With r2SCAN+D3(BJ)+SOC, we obtain for a neutral Ir-on-Pt antisite (next to 8 Al and 4 Ir) in IrPt2Al3 (I4/mmm) (24-atom cell) a density of states within about 0.4 eV of the Fermi level of 0.216 states/eV per atom.
Calculations on Gd substituting for Ba in cubic perovskite BaNbO3 (Pm-3m) (1 in 8) with PET-OMat-S (machine-learned potential) yield a substitution energy of 1.06 eV.
With DFT (PBEsol), we obtain for a (110)-oriented film of GaZn2Au (thickness ~7 Å, Ag replacing the outermost Au atoms) a density of states within about 0.2 eV of the Fermi level of 0.287 states/eV per atom.
Calculations on Rh5VTi6(010) surface (Cmmm) (12.9 Å thick layer) with HSE06 hybrid DFT (remark: doubtful: it includes the strain energy of another functional's geometry) yield a surface energy of 1.95 J/m2.
Calculations on the (100) surface of MgLaAgSi2 (I-4m2) (6.4 Å film) with DFT-LDA yield a work function of 4.12 eV.
Calculations on neutral Ca on the Sr site in IrCa2Sr (Cmcm) (24-atom supercell, referenced to the pure elements) with r2SCAN meta-GGA yield a defect formation energy of -0.10 eV.
Experiment gives Rb (Im-3m) a volume of 88.56 Å³/atom (90 K, diffraction). With r2SCAN+SOC, we obtain for Rb (I4/mmm) a volume of 94.9 Å³/atom.
Calculations on GaCu3Ca2(10-10) surface (P63/mmc) (13.8 Å thick layer) with HSE06 hybrid DFT yield a work function of 2.36 eV.
Calculations on PdZn3 (Pm-3m) with OFR2 yield a volume of 13.7 Å³/atom.
With r2SCAN meta-GGA, we obtain for Ir3Rh5Sn4 (Pm) a density of 13.69 g/cm³, a mean distance to the nearest neighbour of 2.669 Å, a lattice constant a of 5.595 Å, a lattice constant b of 4.179 Å, a lattice constant c of 8.126 Å and a β of the conventional cell of 90.22 °.
Calculations on NiRhIrHf (Pmmm) with HSE06 hybrid DFT yield a density of states within about 0.4 eV of the Fermi level of 0.575 states/eV per atom.
With r2SCAN meta-GGA, we obtain for BiLuO3 (Pnma) a mean electron mass of 0.70 m_e.
Calculations on GaBNP (C2/m) with HISS+SOC yield a theoretical smallest direct gap of 3.231 eV.
Calculations on Sb substituting for Zn in ZnMgS2 (P-4m2) (site fraction 1/8) with r2SCAN+D3(BJ) yield a net spin moment of the cell of 1 μB and a largest spin moment on one atom of 0.301 μB.
With DFT (PBEsol), we obtain for Ta substituting for Cu (site 2 of 2) in famatinite-type Cu3SbSe4 (site fraction 1/12) a density of states within about 0.4 eV of the Fermi level of 0.386 states/eV per atom.
Calculations on the (11-20) surface of Zr3Ta2AlC2 (P3m1) (4.7 Å film) with r2SCAN+SOC yield a work function of 3.51 eV.
Calculations on Au substituting for Rh (site 1 of 3) in Rh5La2B4 (Fmmm) (site fraction 1/15) with HSE06 hybrid DFT yield a substitution energy of 2.40 eV.
Calculations on Ti substituting for Mn in Sr2Mn2O5 (Pbam) (1 in 8) with r2SCAN+rVV10 (remark: not the ground state) yield a substitution energy of -3.32 eV.
Calculations on Ba2SiS5 (Cm) with r2SCAN meta-GGA yield a volume of 27.1 Å³/atom.
Calculations on V7Si (I4/mmm) with MACE-MPA-0 (machine-learned potential) yield a shear modulus (Hill average) of 50.37 GPa, a Young's modulus (Hill average) of 138.6 GPa, an elastic constant C11 of 261.2 GPa, an elastic constant C12 of 151.4 GPa, an elastic constant C13 of 151.8 GPa and an elastic constant C33 of 238.6 GPa.
Calculations on Te substituting for P in Fe3W2P (P63/mmc) (site fraction 1/6) with r2SCAN meta-GGA yield a density of states within about 0.4 eV of the Fermi level of 0.784 states/eV per atom, a spin polarisation near the Fermi level of -18.16 %, a net spin moment of the cell of 39.47 μB and a largest spin moment on one atom of 2.239 μB.
With DFT-LDA, we obtain for Zn3CdS4(11-20) surface (R3m) (7.7 Å thick layer) an electron affinity of 4.07 eV.
With r2SCAN+D3(BJ)-ATM, we obtain for a neutral Ag vacancy in TiCuAg2S4 (I-42m) (40-atom supercell) (remark: doubtful: the average over energy may be far from the value at the Fermi level itself, and can even change the other way) a density of states within about 0.4 eV of the Fermi level of 0.589 states/eV per atom.
With r2SCAN meta-GGA, we obtain for neutral W on the Ru site in RuWGe2 (Fm-3m) (32-atom supercell, referenced to the pure elements) a defect formation energy of 0.27 eV.
With r2SCAN+SOC, we obtain for neutral Se on the Sn site (next to 2 S, 2 Se and 2 Te) in Sn2SSeTe2 (C2/m) (36-atom supercell, referenced to the pure elements) (remark: doubtful: it includes the strain energy of another functional's geometry) a defect formation energy of 1.88 eV.
With WC, we obtain for AgAlSiSe4 (I-4) a mean electron mass of 0.19 m_e.
Calculations on the (11-20) surface of SrBeAsH (P3m1) (7.9 Å film) with MS-B86bl (remark: doubtful: it includes the strain energy of another functional's geometry) yield a surface energy of 0.65 J/m2.
Calculations on SnSTe (I41md) with DFT-LDA yield a density of states within about 0.4 eV of the Fermi level of 0.408 states/eV per atom.
With HSE06 hybrid DFT, we obtain for Pt substituting for Ir in YIrZn (Cmcm) (1 in 12) (remark: doubtful: it includes the strain energy of another functional's geometry) a substitution energy of -0.99 eV.
Calculations on TiSr2O3F2(100) surface (P4/nmm) (9.4 Å thick layer) with DFT (PBEsol) yield an electron affinity of 2.84 eV.
With optB88-vdW, we obtain for Ga4Nb2Ti (I4/mmm) a density of states within about 0.2 eV of the Fermi level of 0.316 states/eV per atom.
Calculations on neutral Al on the Y site in AlInScY (F-43m) (32-atom supercell) with DFT-LDA yield a density of states within about 0.4 eV of the Fermi level of 0.643 states/eV per atom.